First-principles data

PBE+D3(BJ) run on S2 Se2 W1 Zr1 [P3m1] (remark: doubtful) finished: density of states within about 0.2 eV of the Fermi level = 0.188 states/eV per atom
revTPSS run on CaSrSn2O6 [P4/mmm] finished: calculated band gap = 1.8 eV
PET-OMat-S (machine-learned potential) run on Ga2 Ge1 Mg1 N4 [I-4], +1.5% biaxial strain in (001), no Poisson relaxation finished: energy relative to the unstrained cell = 5.619 meV/atom, mean in-plane stress, positive in tension = 4.889 GPa
MACE-MPA-0 (machine-learned potential) run on TiTaRu4 [F-43m] finished: volume = 15 Å³ per atom
DFT-PBE run on SnGe [I-4m2] finished: lattice constant a = 5.555 Å, lattice constant c = 3.081 Å, density = 6.686 g/cm³, mean distance to the nearest neighbour = 2.882 Å, shortest distance from Ge to its first shell of neighbours = 2.882 Å, longest distance from Ge to its first shell of neighbours = 3.081 Å
DFT-PBE run on ferroelectric lithium tantalate [R3c] finished: calculated band gap = 3.7 eV [expt.: band gap 4.64 eV (optical absorption edge)]
TPSS run on Nb1 O6 Pb2 Sc1 [Amm2] (remark: doubtful) finished: mean electron effective mass = 0.96 electron masses
PET-OMat-S+D3(BJ) (machine-learned potential) run on ordered AlP₀.₈As₀.₂ [I-4] (remark: without LO-TO splitting) finished: highest zone-center phonon frequency = 439 cm⁻¹
SevenNet-l3i5 (machine-learned potential) run on C2 Hf3 N1 Ta3 [P3] finished: volume = 15 Å³ per atom
DFT-r2SCAN run on Ti5TaAl2C4 [P3m1] finished: lattice constant a = 3.082 Å, lattice constant c = 18.63 Å, density = 5.661 g/cm³, mean distance to the nearest neighbour = 2.241 Å, shortest distance from Al to its first shell of neighbours = 2.871 Å, longest distance from Al to its first shell of neighbours = 3.082 Å
DFT-PBEsol run on Co1 Fe1 Pd2 [Cmmm] finished: calculated band gap = 0.0 eV
DFT-PBE run on I2 K4 O1 [I4/mmm], (100) plane strained biaxially by -2% finished: energy relative to the unstrained cell = 3.210 meV/atom, mean in-plane stress, positive in tension = -0.694 GPa
PBE+D3(BJ) run on ordered MoS₀.₅Se₁.₅ [P-6m2], +1.5% biaxial strain in (0001), no Poisson relaxation finished: mean distance to the nearest neighbour = 2.498 Å, shortest distance from Se to its first shell of neighbours = 2.531 Å, longest distance from Se to its first shell of neighbours = 2.539 Å
PET-OMat-S (machine-learned potential) run on Fe1 Ge1 Pd1 Si1 [P2₁] finished: lowest optical phonon at the zone centre (negative if imaginary) = 88.80 cm⁻¹
SevenNet-l3i5 (machine-learned potential) run on La1 Mn1 Si2 [Cmcm], +3.6% biaxial strain in (100), no Poisson relaxation finished: energy relative to the unstrained cell = 27.66 meV/atom, mean in-plane stress, positive in tension = 5.969 GPa
DFT (LDA) run on defect chalcopyrite HgIn2Te4 [I-4] finished: calculated smallest direct gap = 0.505 eV [expt.: band gap 0.86 eV (defect chalcopyrite (uncertain), 298 K)]
PET-OMat-S (machine-learned potential) run on gallium(III) oxide [P-4m2] finished: volume = 12 Å³ per atom [expt.: Ga2O3 (C2/m): volume 10.44 Å³/atom (273 K, diffraction)]
MEAM (force field) run on Co1 Fe2 Ni2 [I4mm] finished: lowest optical phonon at the zone centre (negative if imaginary) = 115.2 cm⁻¹
DFT-PBEsol run on C1 La1 Lu1 O1 [R3m], -3% uniaxial strain parallel to [0001] (remark: without LO-TO splitting) finished: highest zone-center phonon frequency = 523 cm⁻¹
DFT-PBE run on zinc-blende InSb [F-43m] finished: volume = 36 Å³ per atom [expt.: volume 34.12 Å³/atom (diffraction)]
DFT-PBEsol run on Al6 Cu2 Mn3 Ni1 [P2/m], 4.5 GPa finished: net magnetic moment = 0.5 μB per atom
DFT (LDA) run on β-tin monosulfide [Cmcm], +2.4% uniaxial strain parallel to [001] finished: hole mass (harmonic mean over directions) = 0.120 m_e, energy relative to the unstrained cell = 2.948 meV/atom, uniaxial stress, positive in tension = 1.717 GPa [expt.: unstrained SnS (orthorhombic, Pnma): hole mass 0.95 m_e (density-of-states)]
DFT-PBE run on Pb3Si [P3m1] (remark: doubtful: it includes the strain energy of another functional's geometry) finished: formation energy = 0.4 eV per atom
DFT-PBEsol run on AlInGa2S6 [R3] finished: lattice constant a = 6.224 Å, lattice constant c = 16.80 Å, density = 4.186 g/cm³, mean distance to the nearest neighbour = 2.412 Å, shortest distance from In to its first shell of neighbours = 2.523 Å, longest distance from In to its first shell of neighbours = 2.687 Å
DFT-PBE run on delta-Ni2Al3 [P-3m1] finished: density of states within about 0.2 eV of the Fermi level = 0.288 states/eV per atom
RPBE run on Cr1 O4 W1 [Cmmm] finished: calculated band gap = 0.0 eV
GW (G0W0 from PBE) run on ordered AlSe₀.₇₅S₀.₂₅ [P3m1], at the lattice parameters of Ga₄Se₃S finished: calculated band gap = 1.9 eV
DFT-r2SCAN run on Au1 Ge1 Sc1 [P6₃mc] finished: formation energy = -0.8 eV per atom
DFT-PBEsol run on Bi1 Sb3 Te6, freestanding sheet finished: mean electron effective mass = 0.09 electron masses
DFT-PBEsol run on cubic V₄GaS₈ finished: lattice constant a = 9.583 Å, density = 3.999 g/cm³, mean distance to the nearest neighbour = 2.289 Å, shortest distance from V to its first shell of neighbours = 2.290 Å, longest distance from V to its first shell of neighbours = 2.495 Å [expt.: a = 9.661 Å (300 K, X-ray powder diffraction)]
PBE+D3(BJ) run on Ag1 Li3 [P6₃/mmc] finished: formation energy = -0.1 eV per atom
MACE-MPA-0 (machine-learned potential) run on Al1 Ga2 In1 Sb4 [P3m1] finished: volume = 31 Å³ per atom